crystal, space group, case, method, remark, result, expt.
ordered Sc0.5In0.25Al0.25N, Pmmm, -, r²SCAN, -, computed bandgap energy 1.28 eV, -
sellaite (magnesium fluoride), -, "neutral vacant F site, cell size N_atoms = 24", HSE06@PBE, doubtful, M_tot per cell 1 μ_B; maximum atom-resolved spin moment 0.037 μ_B, -
Bi3SbTe6, -, "neutral vacant Te site (site 1 of 6) in a sheet, cell size N_atoms = 20", GGA-PBE, -, conduction band minimum below the vacuum level 4.39 eV, -
KGdOSe, R3m, -, GGA-PBE, -, mean atomic volume 22.9 Å^3/atom, -
Ta12S12AsSe11, P31m, -, PBE+D3(BJ), doubtful, average DOS within approximately ±0.4 eV of the Fermi level 0.658 states/eV per atom, -
MnFe2Ni3 (110), Pmmm, film 8.1 angstroms in thickness, GGA-PBEsol, -, vacuum work function 4.92 eV, -
tsumoite (bismuth monotelluride), -, "S-on-Te substitution (site 3 of 3), 1 of 18 replaced", HSE03, -, computed occupied-unoccupied gap 0.048 eV, -
cubic strontium fluoride, -, -, vdW-DF, -, effective mass of electrons 0.51 m0, -
TaWS2Se2, P3m1, under -2.4% of biaxial strain in the (0001) plane, PBE+D3(BJ), -, unit-cell parameter a 3.211 angstrom; lattice parameter c 12.44 angstrom, -
NbCrGe, P-62m, "(10-10) surface, 17.4 Å film", PET-OMAD-S (machine-learned potential), -, surface formation energy 2.61 J m⁻², -
WZ gallium arsenide (10-10), -, film 10.4 angstroms in thickness, GGA-PBEsol, -, surface formation energy 0.59 J m⁻², "GaAs (zinc-blende, F-43m): surface energy = 0.86 J/m² ((110) face)"
ordered NiGe0.5Si0.5 (010), P2_1/m, film 3.4 angstroms in thickness, PW91, doubtful: it includes the strain energy of another functional's geometry, surface formation energy 1.50 J m⁻², -
MgLuLi2, Fm-3m, "(110) surface, 7.5 Å film", GGA-PBE, -, vacuum work function 3.30 eV, -
ordered In0.5Ga0.5N, P3m1, "neutral Ga antisite on the In site (site 3 of 3), cell size N_atoms = 36", PBE0@PBE, -, computed largest energy gap near the Fermi level 2.083 eV; computed occupied-unoccupied gap 2.083 eV, "In0.5Ga0.5N (alloy, wurtzite, P63mc): band gap = 1.75 eV (film, 295 K, optical absorption)"
Al2NP (11-20), R3m, film 5.2 angstroms in thickness, RPBE, -, valence band maximum below the vacuum level 5.04 eV, -
Cu, -, "(0001) film, about 14 Å thick, with Ag for the outermost Cu", GGA-PBEsol, doubtful, vacuum work function 4.75 eV, -
Ta3Se3S, Cm, -, GGA-PBE, -, mean atomic volume 19.2 Å^3/atom, -
In4Ga2TeSe5, Cm, -, PBE+D4, -, effective mass of electrons 0.08 m0, -
rutile vanadium dioxide (100), P4_2/mnm, film 11.3 angstroms in thickness, r²SCAN, -, surface formation energy 0.73 J m⁻², -
PbCdI4, R-3m, "Al-on-Pb substitution, 1 of 4 replaced", PBE+D3(BJ), -, substitutional energy 1.12 eV, -
rock-salt scandium arsenide, -, "neutral vacant Sc site, cell size N_atoms = 32", LDA, -, average DOS within approximately ±0.4 eV of the Fermi level 0.257 states/eV per atom, -
FePd3 (110), Pmmm, film 6.7 angstroms in thickness, GGA-PBE, -, average DOS within approximately ±0.2 eV of the Fermi level 0.986 states/eV per atom, -
ordered GaP0.8As0.2 (010), Cm, film 5.8 angstroms in thickness, HSE06@PBE, -, conduction band minimum below the vacuum level 4.74 eV, -
NbVC, P3m1, "neutral Nb vacancy, 27-atom cell", r²SCAN, -, average DOS within approximately ±0.4 eV of the Fermi level 0.551 states/eV per atom, -